compound; space group; case; functional; result; experiment
CdIn₂GeO₆; #187; -; PBE; volume 13.7 A^3/atom; -
Li₄AlGa₃O₈; #1; (001) in-plane biaxial strain of +2.4%; HSE06@PBE; calculated smallest direct gap 5.327 eV; -
Hg3S2Se; P3m1; -; rSCAN; volume 27.3 A^3/atom; -
Fe₂Co₂Pd; #160; -; EAM (force field); volume 12.3 A^3/atom; -
1T-hafnium(IV) selenide; -; -; PBE+D3(BJ); incompressibility 37 GPa; -
PtAuSn₈; #21; (010) in-plane biaxial strain of -1.2%; PBE; "a-axis lattice constant 6.555 Å; cell parameter along the b axis 11.93 Å; c lattice constant 6.486 Å; theoretical density 8.784 g/cm³; mean distance to the closest neighbouring atom 2.838 Å; smallest first-neighbour distance of gold 2.903 Å"; -
MgAl₂CGe; #156; -; LDA; formation energy from the elements 0.20 eV atom⁻¹; -
Ga₂SSeTe; -; 2D form; PBEsol; "mean distance to the closest neighbouring atom 2.530 Å; vertical distance between the top and bottom atoms 6.406 Å; a-axis lattice constant 3.688 Å; d_avg (Ga site to first-shell neighbours) 2.597 Å"; -
ordered Ge₀.₅Si₀.₅O₂; #14; +2.25% axial strain in the [001] direction; PBE+D2; calculated E_g 3.09 eV; -
WSTe; #6; +2% (001) biaxial strain, out-of-plane dimension fixed; PBE0@PBE; calculated smallest direct gap 1.574 eV; -
InGaN2; R-3m; at 8 GPa; MACE-MPA-0 (machine-learned potential); volume 10.9 A^3/atom; -
cubic perovskite PbSnO3; Pm-3m; at 3 GPa; LDA; calculated smallest direct gap 1.771 eV; PbSnO3 (Fd-3m) at ambient pressure: band gap = 2.8 eV (powder, UV-vis diffuse reflectance)
TbCrC₄; #55; -; PBE; "a-axis lattice constant 7.468 Å; cell parameter along the b axis 9.973 Å; c lattice constant 3.067 Å"; -
Al₈Te₂Se₃S₃; #156; fixed Ga₈Te₂Se₃S₃ cell; PBE+D3(BJ); lowest zone-centre optic mode frequency (negative when imaginary) 18.58 cm⁻¹; -
Co₃NiFe₄; #229; -; LDA; calculated E_g 0.00 eV; -
HgZn4Se4Te; Imm2; +2.4% biaxial strain in the (001) plane, other dimensions held; PBEsol+D3; electron band mass 0.06 m0; -